At the AM05 level, fluorite-type SrCl2 shows a modulus of elasticity in shear (isotropic) of 14.3 GPa, an E_iso of 37.7 GPa, a polycrystalline Poisson's ratio ν of 0.318, an elastic tensor component C11 of 68.5 GPa, an elastic tensor component C12 of 17.5 GPa and an elastic tensor component C13 of 17.5 GPa. Measurements on SrCl2 (Fm-3m) find a shear modulus of 14.34 GPa (fluorite, single crystal, 300 K, isotropic Hill average from single-crystal elastic constants, ultrasonic pulse), a Poisson's ratio of 0.313 (fluorite, 300 K, Hill average of single-crystal constants, pulse ultrasonic elastic constants), a C11 of 70.2 GPa (195 K, ultrasonic pulse echo) and a C12 of 17.3 GPa (195 K, ultrasonic pulse echo).
At the HSE06 hybrid DFT level, cubic Bi4Ge3O12 (I-43d, No. 220) shows a cell parameter a of 10.606 Å. Measurements on it find a = 10.527 Å (eulytite type).